At the DFT-PBEsol level, WZrTi2N4 (space group Pmm2) shows a calculated band gap of 0.00 eV. According to PET-OMat-S (machine-learned potential), MgMn2Se2Te (space group Imm2) (remark: not the ground state) has an arithmetic mean of the Voigt and Reuss shear moduli of 12.60 GPa, a Young's modulus (Voigt–Reuss–Hill average) of 34.49 GPa, a Poisson's ratio (Voigt–Reuss–Hill average) of 0.368, a longitudinal acoustic velocity (polycrystalline average) of 3.839 km/s, a polycrystalline shear wave velocity of 1.753 km/s and a θ_D from elastic constants of 193.0 K. At the LDA (VWN) level, Ta2ZrCN2 (space group P3m1) shows a mean density of states in a window of roughly ±0.2 eV centred on E_F of 0.401 states/eV per atom. According to DFT-PBEsol, TiV2Ru (space group F-43m) (pressurized to 9 GPa) has a lowest optical phonon frequency at Γ (imaginary shown as negative) of 238.2 1/cm. At the DFT (r2SCAN) level, CsSiS3 (space group P-1) (uniaxially strained by -0.75% along [100]) shows an ε_s of 7.7. According to PET-MAD-S 1.6 (machine-learned potential), Ga3NP2 (space group P63mc) has a cell volume per atom of 17.1 Å^3/atom. At the MS-PBEl level, potassium calcium iodide (space group R-3) shows a cell volume per atom of 49.0 Å^3/atom. At the DFT (r2SCAN) level, Al4NAs2Sb (space group I-42m) (pressurized to 0.5 GPa) shows a unit-cell edge length a of 5.492 angstrom, a lattice constant c of 10.59 angstrom, a mass density of 4.092 g/cm³ and an average nearest-neighbour interatomic distance of 2.162 angstrom. At the DFT-PBEsol level, perovskite KZnF3 (space group Pm-3m) (at 15 GPa) shows a lowest optical phonon frequency at Γ (imaginary shown as negative) of 149.3 1/cm. According to DFT (r2SCAN), Ga2Al2BAs5 (space group R3m) has a lowest optical phonon frequency at Γ (imaginary shown as negative) of 47.96 1/cm. At the DFT-PBEsol level, FrPb2F5 (space group I4/mmm) shows an E_form of -2.38 eV/atom. According to DFT (r2SCAN), PtGe (space group P3m1) has a cell volume per atom of 18.7 Å^3/atom. Experiment gives PtGe (Pnma) a volume of 16.08 Å³/atom (diffraction). According to DFT-PBEsol, Fr2Li2ZnCuPo4 (space group C222) has a cell volume per atom of 32.1 Å^3/atom. At the Stillinger-Weber (force field) level, ordered Hg0.25Cd0.75S0.75Se0.25 (space group R3m) shows a C44 of 30.71 GPa, a Poisson's ratio (Voigt–Reuss–Hill average) of 0.263, a longitudinal acoustic velocity (polycrystalline average) of 4.269 km/s, a polycrystalline shear wave velocity of 2.420 km/s and a θ_D from elastic constants of 271.8 K. At the DFT (r2SCAN) level, MgAu2ZnGa (space group P3m1) shows a cell volume per atom of 18.2 Å^3/atom. At the MACE-MPA-0 (machine-learned potential) level, SrMgS4 (space group I222) shows a lowest optical phonon frequency at Γ (imaginary shown as negative) of 83.23 1/cm. According to DFT-PBEsol, NbNi2 (space group Cmcm) (+0.8% biaxial strain in the (001) plane) has a mean density of states in a window of roughly ±0.2 eV centred on E_F of 0.829 states/eV per atom and a mean in-plane stress σ_∥ (positive = tensile) of 2.498 GPa. At the MVS level, MnPd5 (space group Cmmm) shows a net spin moment of 0.91 μ_B/atom. According to optPBE-vdW, In6NP2As3 (space group P3m1) has an E_form of -0.07 eV/atom. At the DFT (r2SCAN) level, GeSiC (space group Imm2) (+3% uniaxial strain along [100], other dimensions held) shows an average nearest-neighbour interatomic distance of 2.076 angstrom, a shortest C–X distance (X in the first shell) of 2.019 angstrom and a distance from carbon to the furthest atom in its first coordination sphere of 2.054 angstrom. According to r²SCAN+D3(BJ)-ATM, HfSn2 (space group I4/mcm) has a cell volume per atom of 25.5 Å^3/atom. According to HSE12, Ni2Te (space group Cmcm) has a calculated band gap of 0.00 eV. At the SevenNet-0 (machine-learned potential) level, Na2SnCl4F2 (space group C2/m) shows a Γ-point frequency of the computational cell's topmost phonon branch of 407.8 1/cm. According to EAM (force field), Ta2CoAl3 (space group R-3m) (remark: doubtful: it relaxed to a cell whose proportions differ from the given one's by over 8%) has a cell volume per atom of 16.0 Å^3/atom.